DFT results

triclinic ZnCu2GeTe2S2 [P1, #1] by HSE -> calculated least direct gap 1.21 eV, calculated band gap with spin-orbit coupling 1.08 eV
orthorhombic NiZnGeO4 [Imma, #74] by r2SCAN+U -> formation energy -1.69 eV per atom
orthorhombic Ni3Ba2N2 [Aea2, #41] by r²SCAN -> shear modulus 26 GPa, Young's modulus 71 GPa
orthorhombic Ni3Hf2Si4 [Cmce, #64] by r²SCAN -> density 8.98 g/cm³, energy above competing phases -4 meV/atom, cohesive energy 5.80 eV/atom, states at Fermi level 0.33 per eV per atom
Nb6Si5 [Ibam], (010) surface by r²SCAN -> surface energy 2.07 J/m²
Sc5HfC4 [C2/m], (001) surface by r²SCAN -> work function 2.88 eV
Ag2Se [Pnma] by HSE -> formation energy -0.15 eV per atom [measured: Ag2Se (P212121): formation enthalpy = -42.8 kJ/mol, or -0.148 eV per atom (at 298 K, by solid-state galvanic cell measurements)]
triclinic ordered CuIn0.5Ga0.5Se0.5S1.5 [P1, #1] by r²SCAN -> volume 20.6 Å³ per atom
monoclinic MgBF5(010) slab [C2/c, #15] by r²SCAN -> surface energy 0.40 J/m²
Bi3InO7 [C2221] by HSE -> calculated band gap 0.40 eV
rhombohedral InNaO2 [R-3m, #166] by HSE -> calculated least direct gap 3.67 eV, calculated band gap with spin-orbit coupling 3.59 eV [measured: band gap = 3.9 eV (rhombohedral delafossite, powder, diffuse reflectance spectroscopy)]
orthorhombic TaCuK2Se4 [Fddd, #70] by r²SCAN -> static permittivity that screens a point charge 8.2
tetragonal Ti2Nd2O5Se2 [I4/mmm, #139] by HSE (remark: 4f levels left out) -> calculated band gap 1.26 eV
hexagonal In2SrAs2 [P63/mmc, #194] by HSE06 with spin-orbit coupling where it matters, averaged at 300 K, over all directions -> mean hole mass in HSE06 0.10 mₑ
triclinic Ga2BaSiSe6 [P1, #1] by r2SCAN+rVV10 -> formation energy -1.05 eV per atom
A15 PdTi3(211) slab by r²SCAN -> adsorption energy of whole H2S in r2SCAN -1.10 eV
monoclinic CsSb2F7(010) slab [C2/c, #15] by r2SCAN+rVV10 -> surface energy 0.26 J/m²
monoclinic NbLi5O5 [C2/c, #15] by r²SCAN -> net magnetic moment 0.00 μB per atom
Zr7NbC8 [Fm-3m] by r²SCAN -> formation energy -0.97 eV per atom
orthorhombic Hf2MgO5 [Cmcm, #63] by r2SCAN for the defects, against the other code's G0W0 band edges -> p-type doping limit above G0W0's valence-band top 2.89 eV, n-type doping limit below G0W0's conduction-band bottom 0.78 eV
Pt3Bi4Te2 [P31m], (0001) surface by r2SCAN+D4 -> surface energy 0.39 J/m²
cubic PtPd6Li [Fm-3m, #225] by r²SCAN -> formation energy -0.20 eV per atom
hexagonal InTa2C(10-10) slab [P63/mmc, #194] by r²SCAN -> work function 3.92 eV
MoP [P-6m2] by r²SCAN -> formation energy -0.71 eV per atom
rhombohedral PuBi6O12 [R-3, #148] by r²SCAN -> shear modulus 27 GPa, Young's modulus 72 GPa
monoclinic GeTe2O6 [P21/c, #14] by r2SCAN, without spin-orbit coupling, over all directions -> mean electron effective mass 1.66 electron masses
cubic Pd6DyLiO8 [Pm-3, #200] by r²SCAN (remark: 4f moments left out) -> net magnetic moment 0.00 μB per atom
MnAl2 [P4/mmm] by r²SCAN -> density 3.95 g/cm³, energy above competing phases 112 meV/atom, cohesive energy 3.63 eV/atom, states at Fermi level 0.36 per eV per atom
orthorhombic ordered Fe7Ga0.5Al0.5 [Cmmm, #65] by r²SCAN -> formation energy -0.06 eV per atom
trigonal FeGeSbO6 [P-31c, #163] by r2SCAN+U -> net magnetic moment 0.00 μB per atom
orthorhombic Ti2S [Pnnm, #58], compare: elements by GGA-PBEsol -> volume in PBEsol 14.17 Å³ per atom, formation energy in PBEsol -1.230 eV per atom [measured: volume = 14.72 Å³/atom (diffraction)]
orthorhombic AlGa2N3 [Cmc21, #36], neutral V_Ga, in the gallium-rich limit by r²SCAN -> formation energy 7.50 eV